{"formula": "SrBa2O3", "sg": "Immm", "case": "+1.5% [010] uniaxial strain", "xc": "PBEsol", "remark": "without LO-TO splitting", "top optical phonon [cm-1]": 329}
{"formula": "Bi2InSbSe6", "sg": "Pm", "xc": "r2SCAN+D3(BJ)-ATM", "calculated band gap [eV]": 0.56}
{"formula": "3C-SiC", "case": "+1% (110) biaxial strain", "xc": "PBEsol", "volume [Å³/atom]": 10.5, "experiment": "unstrained SiC (F-43m): volume 10.35 Å³/atom (diffraction)"}
{"formula": "Sn3STe2Se3", "sg": "P1", "xc": "r2SCAN+D3(BJ)", "remark": "doubtful: it relaxed to a cell whose proportions differ from the given one's by over 8%", "calculated band gap [eV]": 0.39}
{"formula": "B2 CoZr", "sg": "Pm-3m", "xc": "HSE06", "remark": "not the ground state", "calculated band gap [eV]": 0.00}
{"formula": "ZrS2", "sg": "P63mc", "case": "+2% [11-20] uniaxial strain", "xc": "HSE06+D3", "calculated band gap [eV]": 1.91, "experiment": "unstrained ZrS2 (P-3m1): band gap 1.78 eV (single crystal, optical absorption)"}
{"formula": "SnRb2H6", "sg": "P-3m1", "xc": "r2SCAN+SOC", "energy of formation [eV/atom]": -0.07}
{"formula": "RuMo2", "sg": "Cmme", "case": "at the lattice parameters of Mo2Ag", "xc": "PBEsol", "density of states within about 0.2 eV of the Fermi level [states/eV per atom]": 1.215, "Drude plasma energy (mean over directions) [eV]": 5.939, "resistivity times mean free path, ρλ (mean over directions) [10⁻¹⁶ Ω m²]": 6.822}
{"formula": "InTlAl3Sb5", "sg": "Imm2", "xc": "r2SCAN", "volume [Å³/atom]": 32.0}
{"formula": "SrMoF6", "sg": "P312", "case": "+0.8% biaxial strain in the (11-20) plane", "xc": "HSE06", "remark": "without LO-TO splitting", "top optical phonon [cm-1]": 620}
{"formula": "W2Se3Te", "sg": "P3m1", "xc": "M06-SX", "calculated smallest direct gap [eV]": 1.601}
{"formula": "Ag2AuZn3", "sg": "R-3m", "xc": "PBEsol", "lowest optical phonon at the zone centre (negative if imaginary) [cm⁻¹]": -37.47}